Computed values

Q: What does r2SCANh give for tetragonal CaLi2O4Si (space group I-42m)?
A: The mean atomic volume is 10.2 Å³/atom.
Experiment gives CaLi2O4Si (I-42m) a volume of 10.33 Å³/atom (diffraction).

Q: What does r²SCAN give for tetragonal NaS2Tl (space group I-42d)?
A: The mean atomic volume is 27.9 Å³/atom.

Task: estimate the r²SCAN result for tetragonal B4C4ThYb (space group P4/m).
Answer: mean atomic volume 10.8 Å³/atom

Task: estimate the r2SCAN+rVV10 result for monoclinic P2S6Sn2 (space group Cm).
Answer: mean atomic volume 25.4 Å³/atom
As measured, P2S6Sn2 (P21/c) has a volume of 22.66 Å³/atom (diffraction).

Q: What does GGA-PBE give for triclinic Lu4O11P2 (space group P1)?
A: The mean atomic volume is 11.9 Å³/atom.

Q: What does r²SCAN give for tetragonal Ir2NiSi (space group I4/mcm)?
A: The mean atomic volume is 12.9 Å³/atom.

Task: estimate the r²SCAN result for monoclinic K4Nb4O17V2 (space group Cm).
Answer: mean atomic volume 14.7 Å³/atom

Q: What does r2SCAN+D4 give for orthorhombic MoSTe (space group Pnma)?
A: The mean atomic volume is 21.8 Å³/atom.

Q: What does r²SCAN give for hexagonal Mo3PbSe3 (space group P63/m)?
A: The mean atomic volume is 21.4 Å³/atom.

Task: estimate the GGA-PBEsol result for tetragonal GeRhTh (space group I41md).
Answer: mean atomic volume 20.9 Å³/atom

Q: What does r²SCAN give for tetragonal InPt2ScTh (space group P42/mnm) (NM calculation)?
A: The mean atomic volume is 21.7 Å³/atom.

Q: What does r²SCAN give for orthorhombic Ga12PtRh4 (space group Amm2)?
A: The mean atomic volume is 16.8 Å³/atom.